Calculated properties

* α-GeSe in Pnma, sheet, 1 layer: HSE06@PBE E_vac − E_VBM 4.68 eV; vs experimental value: GeSe (orthorhombic (GeS-type, Pnma)): ionisation energy = 5.47 eV (photoemission)
* CSi7 in No. 25, In substituting for C, 1 in 4: MACE-MPA-0 (machine-learned potential) substitutional energy -0.37 eV
* (11-20)-oriented Li2CdSiGe2 surface in No. 160, 6.5 Å film: DFT-PBE surface energy per unit area 0.44 J/m2
* yttrium aluminum nitride YAl4N5 in No. 12, (100) facet, 17.4 Å film: DFT-PBEsol average nearest-neighbor distance ⟨d_NN⟩ 1.987 Å, slab thickness d between the centres of the outermost atoms 16.75 Å, min. internuclear distance 1.860 Å
* Na3LiI4 in Pm-3m: DFT-PBEsol theoretical VBM–CBM gap 3.69 eV
* IrSbS in No. 31: DFT (LDA) cell parameter a 3.837 Å, cell parameter along the b axis 4.890 Å, c-axis lattice parameter 6.008 Å, crystal density 10.19 g/cc, average nearest-neighbor distance ⟨d_NN⟩ 2.440 Å, min. internuclear distance 2.394 Å; vs experimental value: IrSbS (tolovkite, P213): density = 10.5 g/cm³
* Chevrel-phase lanthanum molybdenum sulfide, neutral Mo vacancy, 30-atom cell, from the pure elements: DFT (r2SCAN) defect formation enthalpy ΔH_f 2.65 eV
* barium zirconium titanium oxide Ba2ZrTiO6 in No. 225, neutral Ba vacancy, 40-atom cell, from the pure elements: SevenNet-l3i5 (machine-learned potential) defect formation enthalpy ΔH_f 7.92 eV
* Re2SiGe in P21: PET-OMAD-S (machine-learned potential) lowest optical phonon frequency at Γ (imaginary shown as negative) 90.97 1/cm
* TiSi (titanium monosilicide) in No. 65: DFT-PBEsol volume 14.1 Å³ per atom
* CdHgSTe in No. 160: Stillinger-Weber (force field) (remark: without LO-TO splitting) ω_max(Γ) 328 1/cm
* (110)-oriented B2 cobalt monosilicide surface, 5.8 Å film: DFT-PBE work function 5.02 eV; vs experimental value: CoSi (P213): work function = 4.87 eV (polycrystal)